DFT results

- kyanite (Al2SiO5) (P-1), at 3 GPa: rigid-ion Morse (force field) average volume per atom 9.0 Å³/atom [experimental value: Al2SiO5 (P-1) at ambient pressure: volume = 9.19 Å³/atom (diffraction)]